GaVO3 (R-3, No. 148)
functional: DFT (r2SCAN)
V/N: 10 Å³/atom

CsKAgSb (Ama2, No. 40)
functional: r²SCAN+rVV10
mass per unit volume: 4.43 g/cm^3
cohesive energy per atom: 2.38 eV atom⁻¹

YBS3 (Pna2_1, No. 33)
functional: hybrid DFT (HSE06)
V/N: 19 Å³/atom

Zr5Sn3 (P6_3/mcm, No. 193)
functional: DFT (r2SCAN)
formation energy from the elements: -0.6 eV atom⁻¹
experiment: formation enthalpy = -0.7379 eV/atom (direct synthesis calorimetry)

Mn2NiPt (P4/mmm, No. 123)
functional: DFT (r2SCAN)
V/N: 13 Å³/atom

K6Ni5Mn6O23 (P1, No. 1)
functional: r²SCAN+U
formation energy from the elements: -1.6 eV atom⁻¹

Cs3Au3As2 (R-3m)
functional: DFT (r2SCAN)
V/N: 34 Å³/atom

Rb2(OH)2·H2O (Amm2, No. 38)
functional: r²SCAN+rVV10
net magnetization: 0.0 μB per atom

Co2AuBe2 (I4/mmm)
functional: DFT (r2SCAN)
V/N: 11 Å³/atom

Si3TeO8 (C2, No. 5)
functional: hybrid DFT (HSE06)
calculated band-gap energy: 5.3 eV

metatelluric acid (P2_1, No. 4)
functional: r²SCAN+rVV10
net magnetization: 0.0 μB per atom

orthorhombic copper zinc silicon selenide
functional: hybrid DFT (HSE06)
calculated band-gap energy: 1.7 eV
experiment: band gap = 2.15 eV (wurtz-stannite, indirect, E perpendicular to c, extrapolated to 0 K)

YbSb2O4Cl (P2_1/c, No. 14)
functional: DFT (r2SCAN)
site magnetic moment (max.): 0.90 Bohr magnetons
magnetization: 0.00 T
ferromagnetic stabilization energy relative to the lowest competing magnetic order: -1 meV per magnetic atom

Rh5Ga2Si (Pbam, No. 55)
functional: DFT (r2SCAN)
formation energy from the elements: -0.7 eV atom⁻¹

AgInI4 (I-4, No. 82)
functional: DFT (r2SCAN)
net magnetization: 0.0 μB per atom

Cs2HgO2 (I4/mmm)
functional: r²SCAN+rVV10
mass per unit volume: 6.04 g/cm^3
energy above the convex hull of competing phases: -221 meV atom⁻¹
cohesive energy per atom: 2.80 eV atom⁻¹

cobalt monogermanide (Pnma, No. 62)
functional: DFT (r2SCAN)
mass per unit volume: 8.37 g/cm^3
energy above the convex hull of competing phases: -91 meV atom⁻¹
cohesive energy per atom: 4.41 eV atom⁻¹
experiment: CoGe (Ni3Sn4 type, C2/m): density = 8.24 g/cm³ (pycnometric)

KLaHf2S6 (C2/m, No. 12)
functional: DFT (r2SCAN)
calculated band-gap energy: 2.4 eV

LiCr3O8 (R3, No. 146)
functional: DFT (r2SCAN)
calculated Eg (direct): 1.28 eV

Cs2NaAlF6 (Fm-3m, No. 225)
functional: r²SCAN+rVV10
V/N: 16 Å³/atom
experiment: Cs2NaAlF6 (R-3m): volume = 16.42 Å³/atom (diffraction)

LuCoSi (P4/nmm, No. 129)
functional: DFT (r2SCAN)
mass per unit volume: 8.96 g/cm^3
DOS(EF): 0.49 per eV per atom

Ba2EuSbO6 (I4/m), U: 5, valence: 3
functional: r²SCAN+U, with Eu³⁺ and U = 5 eV
top of the occupied 4f states (r2SCAN+U): -3.0 eV
lowest-lying empty 4f level position calculated with r2SCAN + Hubbard U: 2.7 eV

MnFe3As4 (P2_1/m, No. 11)
functional: DFT (r2SCAN)
mass per unit volume: 7.37 g/cm^3
energy above the convex hull of competing phases: 41 meV atom⁻¹
cohesive energy per atom: 3.74 eV atom⁻¹
DOS(EF): 0.43 per eV per atom

vanadium trifluoride (I4_132, No. 214)
functional: r²SCAN+U
mass per unit volume: 2.29 g/cm^3
energy above the convex hull of competing phases: 130 meV atom⁻¹
experiment: VF3 (R-3c): density = 3.363 g/cm³ (292 K)